First-principles data

Q: What does r²SCAN + T-matrix and Boltzmann transport give for copper on the carbon site in 4H-SiC (4H, C(k) site, q = +3, off-center Cu, no phonon-carrier scattering, n_def = 1×10²⁰ cm⁻³, orientational average) (remark: this method missed its lab check on dopants that give free carriers; the defect's scattering is probably a little low; may not be converged in the phonon mesh)?
A: The lattice thermal conductivity at 200 K is 229 W/(m K), the lattice thermal conductivity at 400 K is 114 W/(m K) and the lattice thermal conductivity at 600 K is 81.8 W/(m K).

Q: What does r²SCAN + T-matrix and Boltzmann transport give for arsenic on the magnesium site in MgO (charge +1, defect conc. 1E20 cm-3, w/o free-carrier scattering) (remark: this method missed its lab check on dopants that give free carriers; the defect's scattering is probably a little low)?
A: The lattice thermal conductivity at 200 K is 63.6 W/(m K), the lattice thermal conductivity at 400 K is 32.7 W/(m K) and the lattice thermal conductivity at 600 K is 21.4 W/(m K).

Task: estimate the HSE06 (partly with r²SCAN force constants) + T-matrix and Boltzmann transport result for Si on Ga's site in beta-Ga2O3 in C2/m (tetrahedral Ga site, charge +1, no free-carrier scattering, 1e20 defects/cm³, averaged over directions) (remark: the same calculation in r2SCAN missed its lab check on dopants that give free carriers; the defect's scattering is probably a little low).
Answer: lattice thermal conductivity at 200 K 22.9 W/(m K), lattice thermal conductivity at 400 K 10.8 W/(m K) and lattice thermal conductivity at 600 K 7.17 W/(m K)

Task: estimate the PBEsol (partly with r²SCAN force constants) + T-matrix and Boltzmann transport result for carbon on the hafnium site in baddeleyite-type HfO2 (q = 0, C displaced into an interstitial–vacancy-like geometry, n_def = 1 × 10²⁰ cm⁻³, isotropic average) (remark: the same calculation in r2SCAN missed its lab check; the host's anharmonic force constants fit less well than usual).
Answer: lattice thermal conductivity at 200 K 13.2 W/(m K), lattice thermal conductivity at 400 K 7.46 W/(m K) and lattice thermal conductivity at 600 K 5.40 W/(m K)

Q: What does HSE06 (partly with r²SCAN force constants) + T-matrix and Boltzmann transport give for iron in an interstitial position in β-Si3N4 (isotropic average, defect density 1e20 cm-3, +1 charge state, 3 unpaired spins, electron-phonon scattering not included) (remark: the same calculation in r2SCAN missed its lab check on dopants that give free carriers; the defect's scattering is probably a little low; leaves out scattering by the defect's spin or reorientation; this method makes the pure crystal's conductivity far too high)?
A: The lattice thermal conductivity at 200 K is 223 W/(m K), the lattice thermal conductivity at 400 K is 104 W/(m K) and the lattice thermal conductivity at 600 K is 66.2 W/(m K).

Task: estimate the HSE06 (partly with r²SCAN force constants) + T-matrix and Boltzmann transport result for substitutional silver in C in Fd-3m (neutral charge state, spin moment 3 μ_B, defect density 1×10²⁰ cm⁻³) (remark: the same calculation in r2SCAN missed its lab check; leaves out scattering by the defect's spin or reorientation; from a small supercell, whose images affect the defect strongly).
Answer: lattice thermal conductivity at 200 K 730 W/(m K), lattice thermal conductivity at 400 K 513 W/(m K) and lattice thermal conductivity at 600 K 456 W/(m K)

Task: estimate the HSE06 (partly with r²SCAN force constants) + T-matrix and Boltzmann transport result for arsenic on the gallium site in ZnInGaO4 in R3m (1 × 10²⁰ neutral defects per cm³, ordered configuration, averaged over crystal directions) (remark: the same calculation in r2SCAN missed its lab check; the real, disordered material conducts heat much less well).
Answer: lattice thermal conductivity at 200 K 26.6 W/(m K), lattice thermal conductivity at 400 K 13.1 W/(m K) and lattice thermal conductivity at 600 K 8.87 W/(m K)

Q: What does r²SCAN + T-matrix and Boltzmann transport give for vanadium on the aluminum site in AlN (charge state +2, free-carrier scattering neglected, defect concentration 1 × 10²⁰ cm⁻³, directionally averaged) (remark: this method missed its lab check on dopants that give free carriers; the defect's scattering is probably a little low)?
A: The lattice thermal conductivity at 200 K is 355 W/(m K), the lattice thermal conductivity at 400 K is 155 W/(m K) and the lattice thermal conductivity at 600 K is 102 W/(m K).

Q: What does PBEsol (partly with r²SCAN force constants) + T-matrix and Boltzmann transport give for carbon on the silicon site in zinc-blende Ge0.5Si0.5 in F-43m (ordered structure, neutral charge state, defect concentration 1×10²⁰ cm⁻³) (remark: the same calculation in r2SCAN missed its lab check; the real, disordered material conducts heat much less well)?
A: The lattice thermal conductivity at 200 K is 117 W/(m K), the lattice thermal conductivity at 400 K is 58.6 W/(m K) and the lattice thermal conductivity at 600 K is 39.1 W/(m K).

Q: What does PBEsol (partly with r²SCAN force constants) + T-matrix and Boltzmann transport give for Zr on Al's site in zinc-blende AlP in F-43m (charge +1, no free-carrier scattering, 1e20 defects/cm³) (remark: the same calculation in r2SCAN missed its lab check on dopants that give free carriers; the defect's scattering is probably a little low; from a small supercell, whose images affect the defect strongly)?
A: The lattice thermal conductivity at 200 K is 50.3 W/(m K), the lattice thermal conductivity at 400 K is 28.3 W/(m K) and the lattice thermal conductivity at 600 K is 19.9 W/(m K).

Task: estimate the HSE06 (partly with r²SCAN force constants) + T-matrix and Boltzmann transport result for B on In's site in zinc-blende InP in F-43m (neutral, 1e20 defects/cm³) (remark: the same calculation in r2SCAN missed its lab check).
Answer: lattice thermal conductivity at 200 K 39.1 W/(m K), lattice thermal conductivity at 400 K 23.1 W/(m K) and lattice thermal conductivity at 600 K 16.5 W/(m K)

Task: estimate the PBEsol (partly with r²SCAN force constants) + T-matrix and Boltzmann transport result for substitutional sulfur in Si (charge state +1, 1 unpaired electron, free-carrier scattering neglected, defect concentration 1 × 10²⁰ cm⁻³) (remark: the same calculation in r2SCAN missed its lab check on dopants that give free carriers; leaves out scattering by the defect's spin or reorientation; from a small supercell, whose images affect the defect strongly).
Answer: lattice thermal conductivity at 200 K 104 W/(m K), lattice thermal conductivity at 400 K 54.9 W/(m K) and lattice thermal conductivity at 600 K 37.9 W/(m K)

Task: estimate the r²SCAN + T-matrix and Boltzmann transport result for molybdenum on the indium site in bixbyite In2O3 in Ia-3 (In(C2) site, q = +3, without phonon-carrier scattering, n_def = 1e20 cm⁻³) (remark: this method missed its lab check on dopants that give free carriers; the defect's scattering is probably a little low).
Answer: lattice thermal conductivity at 200 K 17.1 W/(m K), lattice thermal conductivity at 400 K 8.32 W/(m K) and lattice thermal conductivity at 600 K 5.76 W/(m K)

Q: What does r²SCAN + T-matrix and Boltzmann transport give for silicon on the zinc site in ZnO (charge state +2, free-carrier scattering neglected, defect concentration 1 × 10²⁰ cm⁻³, directionally averaged) (remark: this method missed its lab check on dopants that give free carriers; the defect's scattering is probably a little low)?
A: The lattice thermal conductivity at 200 K is 51.5 W/(m K), the lattice thermal conductivity at 400 K is 25.4 W/(m K) and the lattice thermal conductivity at 600 K is 16.5 W/(m K).

Q: What does r²SCAN + T-matrix and Boltzmann transport give for arsenic on the nitrogen site in BN in F-43m (charge +2, defect conc. 1E20 cm-3, w/o free-carrier scattering) (remark: this method missed its lab check on dopants that give free carriers; the defect's scattering is probably a little low; rough, as its electronic state depends on the k-points; the force constants are rough)?
A: The lattice thermal conductivity at 200 K is 348 W/(m K), the lattice thermal conductivity at 400 K is 204 W/(m K) and the lattice thermal conductivity at 600 K is 182 W/(m K).

Task: estimate the r²SCAN + T-matrix and Boltzmann transport result for Fe on Al's site in zinc-blende AlAs in F-43m (neutral, 5 unpaired electrons, 1e20 defects/cm³) (remark: this method missed its lab check; leaves out scattering by the defect's spin or reorientation).
Answer: lattice thermal conductivity at 200 K 77.7 W/(m K), lattice thermal conductivity at 400 K 42.5 W/(m K) and lattice thermal conductivity at 600 K 29.1 W/(m K)

Q: What does r²SCAN + T-matrix and Boltzmann transport give for aluminum vacancies in alpha-Al2O3 (charge state -3, free-carrier scattering neglected, defect concentration 1 × 10²⁰ cm⁻³, directionally averaged) (remark: this method missed its lab check on dopants that give free carriers; the defect's scattering is probably a little low; the change in the bonds probably reaches beyond the atoms calculated; a lower structure may have been missed; this charge state may not be the stable one)?
A: The lattice thermal conductivity at 200 K is 49.9 W/(m K), the lattice thermal conductivity at 400 K is 21.9 W/(m K) and the lattice thermal conductivity at 600 K is 15.0 W/(m K).

Q: What does HSE06 (partly with r²SCAN force constants) + T-matrix and Boltzmann transport give for interstitial Na in zinc-blende BP in F-43m (charge +1, no free-carrier scattering, 1e20 defects/cm³) (remark: the same calculation in r2SCAN missed its lab check on dopants that give free carriers)?
A: The lattice thermal conductivity at 200 K is 439 W/(m K), the lattice thermal conductivity at 400 K is 197 W/(m K) and the lattice thermal conductivity at 600 K is 137 W/(m K).

Task: estimate the PBEsol (partly with r²SCAN force constants) + T-matrix and Boltzmann transport result for boron on the phosphorus site in GaP (charge -2, defect conc. 1E20 cm-3, w/o free-carrier scattering) (remark: the same calculation in r2SCAN missed its lab check on dopants that give free carriers; the defect's scattering is probably a little low).
Answer: lattice thermal conductivity at 200 K 114 W/(m K), lattice thermal conductivity at 400 K 52.9 W/(m K) and lattice thermal conductivity at 600 K 33.0 W/(m K)

Task: estimate the PBEsol (partly with r²SCAN force constants) + T-matrix and Boltzmann transport result for interstitial H in zinc-blende InAs in F-43m (charge +1, no free-carrier scattering, 1e20 defects/cm³) (remark: the same calculation in r2SCAN missed its lab check on dopants that give free carriers; the defect's scattering is probably a little low; the host's gap nearly or wholly closes in this functional; rough, as an atom is too loosely held to be harmonic).
Answer: lattice thermal conductivity at 200 K 14.2 W/(m K), lattice thermal conductivity at 400 K 8.02 W/(m K) and lattice thermal conductivity at 600 K 5.49 W/(m K)

Experimentally, GeO2 (P42/mnm) has a thermal conductivity of 52.9 W/(m K) (film, 1100 nm, along c, 300 K, time-domain thermoreflectance).
Task: estimate the r²SCAN + Boltzmann transport (3- and 4-phonon and isotope scattering) result for rutile GeO2 in P42/mnm (averaged over directions) (remark: not checked against measurements).
Answer: lattice thermal conductivity at 200 K 96.0 W/(m K), lattice thermal conductivity at 300 K 53.5 W/(m K), lattice thermal conductivity at 400 K 37.0 W/(m K) and lattice thermal conductivity at 600 K 22.9 W/(m K)

Q: What does PBEsol (partly with r²SCAN force constants) + T-matrix and Boltzmann transport give for substitutional platinum in Ge (uncharged defects, concentration 1×10^20 cm^-3) (remark: the same calculation in r2SCAN missed its lab check; rough, as its electronic state depends on the k-points; the host's gap nearly or wholly closes in this functional; rough, as an atom is too loosely held to be harmonic; the force constants are rough)?
A: The lattice thermal conductivity at 200 K is 16.4 W/(m K), the lattice thermal conductivity at 400 K is 11.7 W/(m K) and the lattice thermal conductivity at 600 K is 9.10 W/(m K).

Q: What does PBEsol (partly with r²SCAN force constants) + T-matrix and Boltzmann transport give for a vacancy on In's site in wurtzite InN in P63mc (charge -3, no free-carrier scattering, 1e20 defects/cm³, averaged over directions) (remark: the same calculation in r2SCAN missed its lab check on dopants that give free carriers; the defect's scattering is probably a little low; the host's gap nearly or wholly closes in this functional; a lower structure may have been missed; this charge state may not be the stable one)?
A: The lattice thermal conductivity at 200 K is 41.3 W/(m K), the lattice thermal conductivity at 400 K is 26.3 W/(m K) and the lattice thermal conductivity at 600 K is 20.1 W/(m K).

Task: estimate the PBEsol (partly with r²SCAN force constants) + T-matrix and Boltzmann transport result for hydrogen in an interstitial position in GaAs (charge +1, defect conc. 1E20 cm-3, w/o free-carrier scattering) (remark: the same calculation in r2SCAN missed its lab check on dopants that give free carriers; the defect's scattering is probably a little low; from a small supercell, whose images affect the defect strongly; rough, as an atom is too loosely held to be harmonic).
Answer: lattice thermal conductivity at 200 K 28.8 W/(m K), lattice thermal conductivity at 400 K 16.0 W/(m K) and lattice thermal conductivity at 600 K 11.1 W/(m K)